DFT results

formula, space group, case, functional, calculated bandgap energy [eV], experimental value
HfTi2GeO8, Pmm2, -, GGA-PBEsol, 1.95, -
SnGe2Si3N8, Pm, +2.4% biaxial strain in the (010) plane, optB88-vdW, 1.87, -
Mg2 N4 Si1 Sn1, "C2, monoclinic", (001)-plane biaxial strain: +3.6%, PBE0@PBE, 3.65, -
MgCu2, I4/mmm, -, WC, 0.00, "MgCu2 (Fd-3m): band gap 0 eV (a metal, no gap)"
gallium aluminum arsenide GaAl5As6, "Cm, monoclinic", -, optB88-vdW, 1.51, -
YHfFe4, F-43m, spins ferromagnetic, LDA, 0.00, -
stannite-type Cu2HgSiTe4, -, "-3.6% biaxial strain parallel to (001), zero out-of-plane strain", GGA-PBEsol, 0.17, -
lanthanum zinc titanium oxide La2ZnTi3O10, "I-4m2, tetragonal", -, GGA-PBE, 2.11, -